Relaxed structures from a DFT study of Ca on Ti's site in BaTiO3 (R3m)

They can include metastable forms and reference structures, such as a clean host or a free molecule. Learned potentials proposed many of the starting structures, and made any amorphous part.

A periodic cell (Ba12CaO36Ti11, charge -1, net moment 1 μB), relaxed in DD-RSH-CAM with forces of up to 0.11 eV/Å left:
60
Lattice="-5.6797 6.5584 -4.6628 2.8399 8.198 4.6628 5.6797 6.5584 -4.6628" pbc="T T T"
O 1.596 12.195 -7.076
O -2.822 9.824 -6.921
O 2.863 9.785 -6.939
Ca -0.013 13.109 -5.823
Ba -0.005 6.53 -4.631
O 2.827 6.498 -4.578
O -2.816 6.553 -4.631
O 4.248 9.05 -4.615
Ba 2.855 11.496 -4.648
O 1.374 18.782 -4.58
O -1.4 8.99 -4.54
O 1.416 9.01 -4.549
O -0.02 11.302 -4.482
O 1.552 14.032 -4.468
O 4.244 13.99 -4.534
O 2.884 16.404 -4.522
Ti 0.006 9.761 -3.561
Ti 5.674 9.779 -3.576
Ti 2.894 14.771 -3.562
O 4.054 5.77 -2.54
O 5.678 8.414 -2.397
Ba -2.829 8.195 -2.331
Ba 2.813 8.237 -2.291
O -4.195 10.706 -2.257
Ba -0.001 13.089 -2.332
Ba 5.68 13.075 -2.349
Ba 2.88 18.015 -2.329
O 1.345 5.742 -2.212
O -1.37 5.77 -2.246
O 0.009 8.167 -2.214
O -1.473 10.654 -2.217
O 1.457 10.674 -2.214
O 4.2 10.722 -2.249
O -2.853 13.088 -2.178
O 2.845 13.116 -2.221
O -1.364 15.622 -2.192
O 1.406 15.647 -2.204
O 4.336 15.585 -2.139
Ti -2.836 11.458 -1.259
Ti 5.723 16.484 -1.274
Ti 0.002 6.489 -1.237
Ti 2.82 11.532 -1.234
Ti 0.018 16.323 -1.222
O 1.392 2.531 0.05
Ba 2.815 4.911 0.018
Ba 0.015 9.844 -0.035
Ba 5.661 9.806 -0.042
O -1.353 12.308 0.044
Ba -2.822 14.735 -0.008
O -0.023 4.972 0.069
O 1.429 7.414 0.131
O 2.828 9.809 0.127
O 1.449 12.306 0.055
O 4.273 12.305 0.071
O 4.124 7.441 0.214
Ti 2.778 8.214 1.101
Ti -0.046 13.145 1.071
Ti 5.732 12.906 1.174
Ba 2.841 11.487 2.309
O 1.402 9.044 2.473
